{"compound": "ferroelectric NbLiO3", "lab value": "formation enthalpy = -1338 kJ/mol", "method": "SevenNet-0 (machine-learned potential)", "formation energy from the elements [eV per atom]": -2.51}
{"compound": "In4S5Se", "space_group": "C2", "system": "(100) surface plane, thickness t = 9.7 Å", "method": "PBE", "surface energy per unit area [J/m^2]": 0.31}
{"compound": "Ru2Pt2NiAl5", "space_group": "P4mm", "method": "PBE", "electronic DOS in a window of about ±0.4 eV centered on the Fermi energy [states/eV per atom]": 0.420}
{"compound": "PdNi", "system": "(110) film, about 9 Å thick ({100} on the underlying cubic axes), with Pt for the outermost Pd", "method": "PBEsol", "electronic DOS in a window of about ±0.2 eV centered on the Fermi energy [states/eV per atom]": 1.622, "spin polarization ratio near the Fermi energy [%]": -63.42, "maximum spin magnetic moment on a single atom [μ_B]": 0.838}
{"compound": "InLiRbCsCl6", "space_group": "F-43m", "method": "r2SCAN+D3(BJ)", "formation energy from the elements [eV per atom]": -2.01}
{"compound": "WHf4C5", "space_group": "R-3m", "system": "neutral Hf vacancy defect (site 2 of 2), 30-atom supercell, elemental reference states", "method": "PBE", "remark": "doubtful: it includes the strain energy of another functional's geometry", "ΔE_f [eV]": 9.08}
{"compound": "Mg2AlB6", "space_group": "P6/mmm", "method": "RPBE", "electronic DOS in a window of about ±0.4 eV centered on the Fermi energy [states/eV per atom]": 0.156}
{"compound": "2H-WS2", "system": "isolated sheet, 3 monolayers", "lab value": "WS2 (R3m): electron affinity = 3.62 eV (film, 1 layer, inverse photoemission with UPS)", "method": "HSE06@PBE", "EA [eV]": 3.68}